Computed values

hcp iridium, (0001) slab, 6.7 Å film by GGA-PBE => γ_surf 2.22 J m⁻²
WSSe (P3̄m1), freestanding sheet, 3 layers by LDA (VWN) => computed energy gap 0.82 eV; vs measured: WSSe (P3m1): optical gap 1.89 eV (film, 1 layer, 4 K, reflectance contrast and photoluminescence)
Mg₂Sb₃ (P3̄m1), (112̄0) slab, 4.8 Å film by PBE+D3(BJ) => DOS near E_F (about ±0.2 eV) 0.627 states/eV per atom
indium(III) phosphide (InP), (110)-oriented film, about 12 Å thick, with Sb for the outermost P by GGA-PBE => electron affinity (EA) 3.79 eV
pyrite-type palladium diselenide by HSEsol => computed energy gap 0.00 eV; vs measured: PdSe2 (Pbca): band gap 0.4 eV (thermal gap)
ZrSiGeO₆ (P2) by HSE03 (remark: doubtful: it includes the strain energy of another functional's geometry) => enthalpy of mixing ΔH_mix from the C222 end members ZrSi₂O₆ and ZrGe₂O₆ 3.787 meV atom⁻¹
Mg₂SnSiN₄ (I4̄), (100) slab, 4.7 Å film by GGA-PBEsol => computed smallest direct gap 1.015 eV
MnBi₂Se₂Te₂ (R3̄m), freestanding sheet, 1 layer by LDA (VWN) => net spin moment 0.71 Bohr magnetons per atom
TiTa₂Co₉ (P4/mmm), Ni on the Co site (NiCo) (site 4 of 4), 11.1% Ni by GGA-PBEsol => DOS near E_F (about ±0.4 eV) 1.078 states/eV per atom
PdNiSi₂ (Pmn2₁), (100) slab, 11.9 Å film by GGA-PBEsol => work function Φ 4.75 eV
AlVC2 (P3m1) by GGA-PBE (remark: without LO-TO splitting) => maximum zone-center phonon frequency (no LO-TO splitting) 775 cm⁻¹
InGaSeTe (R3m), Bi substituting for Se, under +1% of biaxial strain in the (0001) plane (on the ordered crystal's own axes), 1 in 7 by r2SCAN+D3(BJ) (remark: doubtful: it includes the strain energy of another functional's geometry) => substitutional energy 1.14 eV
C16 Zr2Ni (I4/mcm), (101) surface, 4.1 Å film by EAM (force field) => γ_surf 1.96 J m⁻²
hafnium titanate (HfTiO₄) (P2₁), (100) slab, 14.6 Å film by PW91 (remark: doubtful: it includes the strain energy of another functional's geometry) => γ_surf 1.27 J m⁻²
TaMoN (P4/nmm), (100) slab, 6.2 Å film by GGA-PBE => work function Φ 3.83 eV
GeBiSbTe₄ (R3m), freestanding sheet, 1 layer by optB88-vdW (remark: doubtful) => electron affinity (EA) 4.25 eV